{"formula": "NiIn3", "sg": "P4/mmm", "xc": "PBEsol", "remark": "doubtful: it includes the strain energy of another functional's geometry", "formation energy [eV/atom]": 0.00}
{"formula": "InGaAlP3", "sg": "P3m1", "xc": "PBE", "volume [Å³/atom]": 22.6}
{"formula": "Mg3ZnCd2S3Se3", "sg": "Cm", "case": "uniaxial [010] strain of +3%", "xc": "HSE06@PBE", "calculated band gap [eV]": 2.53}
{"formula": "La2ScAlO6", "sg": "P4/mmm", "xc": "LDA", "hole mass (harmonic mean over directions) [m_e]": 0.734}
{"formula": "Mo3TlN", "sg": "Pm-3m", "case": "on the lattice of Ti3TlN", "xc": "PBE", "mean distance to the nearest neighbour [Å]": 2.280, "mean distance from the Mo site to its 2 nearest neighbours [Å]": 2.106}
{"formula": "IrCu2Al", "sg": "R3m", "case": "at 7.5 GPa", "xc": "PBEsol", "volume [Å³/atom]": 12.2}
{"formula": "Sn2NbTiO6", "sg": "I4mm", "case": "biaxially strained by -1.5% in the (001) plane", "xc": "PBEsol", "density of states within about 0.2 eV of the Fermi level [states/eV per atom]": 0.239, "energy relative to the unstrained cell [meV/atom]": 2.874, "mean in-plane stress, positive in tension [GPa]": -2.182}
{"formula": "ordered Mg0.5Zn0.5WO4", "sg": "P2", "case": "biaxially strained by -1% in the (001) plane", "xc": "MACE-MPA-0 (machine-learned potential)", "energy relative to the unstrained cell [meV/atom]": 1.653, "mean in-plane stress, positive in tension [GPa]": -2.379}
{"formula": "Mg6ZnO7", "sg": "R-3m", "case": "uniaxial [11-20] strain of +2%", "xc": "r²SCAN", "calculated band gap [eV]": 4.19}
{"formula": "Al2B3N4P", "sg": "Cm", "xc": "PET-OMAD-S (machine-learned potential)", "volume [Å³/atom]": 8.7}
{"formula": "BrF3", "sg": "Cmc21", "case": "biaxially strained by +1% in the (001) plane", "xc": "MACE-MPA-0+D3(BJ) (machine-learned potential)", "energy relative to the unstrained cell [meV/atom]": 0.121, "mean in-plane stress, positive in tension [GPa]": 0.110}
{"formula": "calcite-type InBO3", "sg": "R-3c", "xc": "PBEsol", "static dielectric constant": 10.1}
{"formula": "NbSe2F", "sg": "Amm2", "xc": "SevenNet-0 (machine-learned potential)", "lowest optical phonon at the zone centre (negative if imaginary) [cm⁻¹]": -48.74}
{"formula": "HfZr2TaO8", "sg": "C222", "xc": "MACE-MPA-0 (machine-learned potential)", "shear modulus (Hill average) [GPa]": 28.04, "Young's modulus (Hill average) [GPa]": 79.22, "Poisson's ratio (Hill average)": 0.412, "longitudinal speed of sound in a polycrystal [km/s]": 5.351, "transverse speed of sound in a polycrystal [km/s]": 2.066, "elastic Debye temperature [K]": 288.6}
{"formula": "CdIn2Se4", "sg": "Aem2", "xc": "PET-MAD-S 1.6 (machine-learned potential)", "energy relative to the I-4 order [meV/atom]": 11.87}
{"formula": "CdS", "sg": "R3m", "xc": "PET-OMAD-S (machine-learned potential)", "volume [Å³/atom]": 24.7, "measured": "CdS (F-43m): volume = 24.81 Å³/atom (diffraction)"}